DFT results

| Compound | Space group | Case | Method | Result | experimental value |
|---|---|---|---|---|---|
| orthorhombic TaVO5 | Pmc21, no. 26 | - | DFT-r2SCAN | a-axis length 3.408 Å; lattice parameter b 5.155 Å; c 12.16 Å | - |
| monoclinic NbW3Se6Te2 | Pm, no. 6 | - | r²SCAN+rVV10 | a-axis length 5.886 Å; lattice parameter b 3.401 Å; c 13.37 Å | - |
| Mg14ZnGa | P-6m2 | - | DFT-r2SCAN | a-axis length 6.256 Å; c 10.05 Å | - |
| rhombohedral ZnIn2SiO6 | R-3, no. 148 | Fe_Si, 1 in 4 | DFT-r2SCAN | a-axis length 5.290 Å; c 13.01 Å; mean distance between the dopant and its 6 nearest neighbours 1.882 Å; per-atom volume change ΔV/V_0 1.010 % | - |
| Ir7Pt | Fm-3m | - | DFT-r2SCAN | a-axis length 7.712 Å | - |
| stannite Cu2ZnSiTe4 | I-42m | Au substituting for Si, 1 in 4 | DFT-r2SCAN | a-axis length 6.003 Å; c 11.86 Å; mean distance between the dopant and its 4 nearest neighbours 2.671 Å; per-atom volume change ΔV/V_0 0.454 % | - |
| orthorhombic Ga3B2As5 | Imm2, no. 44 | - | DFT-r2SCAN | a-axis length 3.728 Å; lattice parameter b 18.65 Å; c 5.394 Å | - |
| tetragonal YNiSi | I41md, no. 109 | Cu_Ni, 1 in 10 | DFT-r2SCAN | a-axis length 3.997 Å; c 13.60 Å; mean distance between the dopant and its 3 nearest neighbours 2.336 Å; per-atom volume change ΔV/V_0 0.392 % | - |
| trigonal LaIr2O6 | P-31m, no. 162 | - | DFT-r2SCAN | a-axis length 5.284 Å; c 5.103 Å; calculated density 8.334 g/cm3; ⟨d_NN⟩ 2.042 Å; average distance from Ir to its 6 nearest neighbors 1.992 Å | - |
| trigonal Ti6In2N | P-3m1, no. 164 | - | DFT-r2SCAN | a-axis length 5.932 Å; c 4.792 Å; calculated density 6.035 g/cm3; ⟨d_NN⟩ 2.274 Å; min. internuclear distance 2.080 Å | - |
| rhombohedral Ga2Al2N3P | R3m, no. 160 | Hg_Al (3-fold site), 1 in 8 | DFT-r2SCAN | a-axis length 3.289 Å; c 33.59 Å; mean distance between the dopant and its 3 nearest neighbours 2.267 Å; per-atom volume change ΔV/V_0 2.125 % | - |
| rhombohedral AuCu2Sn3 | R-3c, no. 167 | - | DFT-r2SCAN | a-axis length 7.331 Å; c 15.55 Å | - |
| bixbyite gadolinium oxide | - | Cd_Gd (site 2 of 2), 1 in 16 | DFT-PBEsol | a-axis length 10.70 Å; mean distance between the dopant and its 6 nearest neighbours 2.367 Å; per-atom volume change ΔV/V_0 -0.513 % | - |
| Au2Ag | Pnma | - | DFT-r2SCAN | a-axis length 5.866 Å; lattice parameter b 4.047 Å; c 8.809 Å | - |
| hexagonal CaCuSb | P63/mmc, no. 194 | - | DFT-r2SCAN | a-axis length 4.437 Å; c 8.251 Å; calculated density 5.320 g/cm3; ⟨d_NN⟩ 2.804 Å; min. internuclear distance 2.562 Å | a = 4.44, c = 8.14 Å (single crystal, single-crystal X-ray photographs) |
| In3NPAs | Cm | - | DFT-PBEsol | a-axis length 13.18 Å; lattice parameter b 3.995 Å; c 11.17 Å | - |
| W2Ir3Zn | P4/mmm | - | DFT-r2SCAN | a-axis length 2.801 Å; c 11.08 Å | - |
| orthorhombic Mg7BeC16 | Immm, no. 71 | middle pair | DFT-HSE06 | a-axis length 9.924 Å; lattice parameter b 10.74 Å; c 11.14 Å; shortest Be···Be pair distance d_min 4.962 Å | - |
| tetragonal Cd3Zn3S4Se2 | P-4m2, no. 115 | P_Se, 1 in 4 | DFT-r2SCAN | a-axis length 3.979 Å; c 17.55 Å; mean distance between the dopant and its 4 nearest neighbours 2.434 Å; per-atom volume change ΔV/V_0 -1.022 % | - |
| orthorhombic ordered Mg0.5Cd0.5O | Pmmn, no. 59 | - | DFT-HSE06 | a-axis length 3.122 Å; lattice parameter b 4.496 Å; c 6.405 Å | - |
| D019 yttrium trialuminide | - | - | DFT-r2SCAN | a-axis length 6.301 Å; c 4.565 Å | a = 6.276, c = 4.582 Å |
| rhombohedral Mg3Al2Se6 | R3, no. 146 | - | DFT-r2SCAN | a-axis length 7.148 Å; c 19.70 Å | - |
| cubic Ti3AuH3 | Pm-3n, no. 223 | - | DFT-r2SCAN | a-axis length 5.269 Å | - |
| orthorhombic SnGeTe3 | Ima2, no. 46 | Cu_Sn, 1 in 6 | DFT-PBEsol | a-axis length 4.156 Å; lattice parameter b 12.44 Å; c 12.07 Å; mean distance between the dopant and its 6 nearest neighbours 2.809 Å; per-atom volume change ΔV/V_0 0.529 % | - |
| monoclinic Pb5Sn2Se2Te5 | Cm, no. 8 | Li_Pb (site 2 of 5), 1 in 15 | DFT-r2SCAN | a-axis length 7.739 Å; lattice parameter b 4.502 Å; c 25.88 Å; mean distance between the dopant and its 6 nearest neighbours 3.148 Å; per-atom volume change ΔV/V_0 -1.491 % | - |
| orthorhombic KSn2I5 | Fmmm, no. 69 | - | DFT-r2SCAN | a-axis length 12.73 Å; lattice parameter b 12.74 Å; c 15.85 Å | - |
| triclinic LiGeSe2 | P-1, no. 2 | Te_Se (site 3 of 6), 1 in 24 | DFT-HSE06 | a-axis length 6.943 Å; lattice parameter b 8.786 Å; c 10.79 Å; mean separation between the doped site and its nearest neighbour (NN) 2.504 Å; per-atom volume change ΔV/V_0 1.212 % | - |
| trigonal ordered In0.5Al0.5B2N3 | P3m1, no. 156 | Si_In, 1 in 4 | DFT-r2SCAN | a-axis length 2.763 Å; c 14.34 Å; mean distance between the dopant and its 4 nearest neighbours 1.891 Å; per-atom volume change ΔV/V_0 -1.863 % | - |
| infinite-layer CaCuO2 | - | Ni_Cu, 1 in 8 | DFT-r2SCAN | a-axis length 3.824 Å; c 3.169 Å; mean distance between the dopant and its 4 nearest neighbours 1.885 Å; per-atom volume change ΔV/V_0 -0.302 % | - |
| trigonal ZrOsAs | P31m, no. 157 | Sb_As (next to 6 Os and 3 Zr), 1 in 9 | DFT-r2SCAN | a-axis length 6.587 Å; c 4.036 Å; mean distance between the dopant and its 9 nearest neighbours 2.739 Å; per-atom volume change ΔV/V_0 1.906 % | - |
| SrCuW2O8 | P-1 | Ba substituting for Sr, 1 in 4 | DFT-r2SCAN | a-axis length 4.847 Å; lattice parameter b 5.871 Å; c 6.668 Å; mean distance between the dopant and its 6 nearest neighbours 2.661 Å; per-atom volume change ΔV/V_0 1.965 % | - |
| triclinic Ba2Cu2TeSe2 | P-1, no. 2 | - | DFT-HSE06 | a-axis length 4.392 Å; lattice parameter b 7.991 Å; c 6.504 Å; calculated density 5.620 g/cm3; ⟨d_NN⟩ 2.767 Å; average distance from Te to its 2 nearest neighbors 2.708 Å | - |